First-principles data

formula	space group	system	experiment	method	remark	result
hexagonal-diamond germanium	-	ε<sub>biax</sub> = +0.75% in the (0001) plane	-	revPBE	-	calculated band gap 0.00 eV
Na2H3CO4F	P21/m	-1% biaxial strain in the (010) plane	-	mBJ	doubtful	hole effective mass (harmonic mean over directions) 8.751 m_e
gamma-gallium selenide	#160	-	band gap 2.0 eV	HSEsol	doubtful: the step to a band edge, which was taken from another method's bands, may not hold here	calculated lowest direct band-gap energy E<sub>dir</sub> 1.446 eV
NaInGeF<sub>6</sub>	#216	-	-	DFT-PBEsol	-	E<sub>form</sub> -2.42 eV per atom